tetragonal ScAg₂ [I4/mmm, #139] by r2SCAN+D4 → cell volume per atom 18.3 Å³ per atom
trigonal platinum(IV) selenide [P3̄m1, #164] by B3LYP (remark: it relaxed far from the starting structure) → cell volume per atom 40.3 Å³ per atom [experiment: volume = 20.18 Å³/atom (diffraction)]